Calculations on HgCdSTe [No. 156] with vdW-DF3-opt2 yield a volume of 31 Å³ per atom.
Calculations on As2Se3 [No. 164] with HSE03 yield a theoretical smallest direct gap of 0.806 eV. In experiments on As2Se3 (phase not stated), the smallest direct gap is 2.2 eV (single crystal, optical absorption and photoconduction).
Calculations on Ba3InO [No. 221] (+2% biaxial strain parallel to (001)) with rev-vdW-DF2 yield a density of states within about 0.2 eV of the Fermi level of 0.952 states/eV per atom.
With PBEsol, we obtain for LaSc3O6 [No. 146] an elastic constant C33 of 206.4 GPa, an elastic constant C44 of 68.54 GPa, a Poisson's ratio (Hill average) of 0.305, a longitudinal speed of sound in a polycrystal of 7.181 km/s, a transverse speed of sound in a polycrystal of 3.802 km/s and an elastic Debye temperature of 545.5 K.
Calculations on NbO2 [No. 205] with HSE06 yield a volume of 11 Å³ per atom. Experimentally, NbO2 (I41/a) has a volume of 11.71 Å³/atom (diffraction).
With r2SCAN, we obtain for MgZn5Se2Te4 [No. 156] a formation energy of -0.7 eV per atom.
Calculations on RbBeAs [P-6m2] with HSE06 yield a theoretical smallest direct gap of 1.551 eV.
Calculations on beta-NaS [No. 194] (+1% biaxial strain parallel to (0001)) with LDA yield a theoretical smallest direct gap of 1.163 eV.